Calculated properties

Q: What does LDA give for MgCd₂STe₂ (space group I4̄m2)?
A: The bulk modulus B_0 is 50 GPa.

Task: estimate the DD-PBE0 result for Mg4ZnO5 (space group I4/m) (+1% biaxial strain in the (100) plane).
Answer: calculated smallest direct gap 6.606 eV

Q: What does r2SCAN+SOC give for ordered NbAs₀.₁₂₅P₀.₈₇₅ (space group Cmm2) (biaxially strained by +1.6% in the (010) plane)?
A: The volume per atom is 16.5 A^3/atom.

Task: estimate the PBEsol result for CdIn₄P₄S (space group R3m) (remark: without LO-TO splitting).
Answer: highest optical phonon frequency at Γ 326 1/cm

Task: estimate the LDA result for MgLa₂ZrO₆ (space group R3̄).
Answer: calculated smallest direct gap 4.527 eV

Task: estimate the MACE-MPA-0 (machine-learned potential) result for Bi₂O₂Te (space group I4/mmm) ((001) plane strained biaxially by +1.6%, remaining dimensions unchanged).
Answer: strain energy 6.929 meV/atom and average in-plane stress (tensile positive) 3.212 GPa

Q: What does SevenNet-0 (machine-learned potential) give for L12 HfPt₃ (space group Pm3̄m)?
A: The volume per atom is 16.4 A^3/atom.
Measurements on HfPt3 (P63/mmc) find a volume of 15.83 Å³/atom (diffraction).

Q: What does PET-OMat-S (machine-learned potential) give for C₄VMo₇ (space group P3m1)?
A: The Hill-averaged shear modulus G_H is 133.1 GPa, the polycrystalline Young's modulus (Hill) is 338.3 GPa, the maximum phonon frequency at Γ (simulation cell) is 677.5 1/cm, the ΔE_mix vs. P3̄m1 CV₂ and P3̄m1 CMo₂ is -9.511 meV/atom, the ν (Hill average) is 0.271 and the longitudinal wave speed c_L in a polycrystal is 7.015 km/s.